Calculated properties

According to DFT-r2SCAN, Ni8Re (I4/mmm) has a volume of 10.8 Å³/atom. According to DFT-r2SCAN, MoP2 (C2/m) has a density of states within about 0.2 eV of the Fermi level of 0.223 states/eV per atom, a shear modulus (Hill average) of 125.5 GPa, a Young's modulus (Hill average) of 307.3 GPa, a Poisson's ratio (Hill average) of 0.225, a longitudinal speed of sound in a polycrystal of 7.693 km/s and a transverse speed of sound in a polycrystal of 4.585 km/s. According to WC, In2AgCa (R3m) has a density of states within about 0.2 eV of the Fermi level of 0.392 states/eV per atom and a mean Fermi velocity of 7.496 10⁵ m/s. At the DFT-r2SCAN level, TiAg2Cs2S4 (C222) shows an energy of formation of -1.21 eV/atom. At the DFT-PBEsol level, ZnBeSe2 (I-42d) shows a theoretical smallest direct gap of 2.511 eV. According to DFT-PBEsol, PtMnBr6 (R-3) (remark: not the ground state) has an elastic Debye temperature of 194.2 K. According to evGW@r²SCAN, ScSeCl (F-43m) has an onset of strong absorption (10 per μm) of 4.044 eV, a reflectance at 589 nm of 19.39 %, a refractive index at 589 nm of 2.573, an extinction coefficient at 589 nm of 0.000, a refractive index at 193 nm of 1.545 and an extinction coefficient at 193 nm of 2.156. At the DFT-PBEsol level, Ga5RuLa (P4/mmm) shows a bulk modulus of 92 GPa. At the LDA+U level, Sr2AlTaO6 (I4/m) shows a theoretical band gap of 3.54 eV. According to DFT-r2SCAN, In (P6_3/mmc) (initial space group P63/mmc) has a volume of 26.4 Å³/atom. As measured, In (I4/mmm) has a volume of 25.49 Å³/atom (diffraction). According to r²SCAN+rVV10, BiIn2Ni4Ti4Sb (I-4) has an energy of formation of -0.47 eV/atom. According to DFT-r2SCAN, ScCu2In3 (P6/mmm) has a density of 7.228 g/cm³, a mean distance to the nearest neighbour of 2.771 Å, a lattice constant a of 5.727 Å, a lattice constant c of 4.178 Å and a mean distance from the In site to its 8 nearest neighbours of 2.764 Å. At the DFT-HSE06 level, ordered Na0.8K0.2I (Immm) shows a theoretical smallest direct gap of 4.578 eV. According to HISS, β-Co2As2O7 (10 GPa) has a theoretical band gap of 5.27 eV. At the HSE06+D3(BJ) level, ZrOHI (R-3m) (at 2 GPa) shows a theoretical band gap of 2.99 eV. According to DFT-PBEsol, SnAlZr4 (I422) has an energy of formation of -0.43 eV/atom.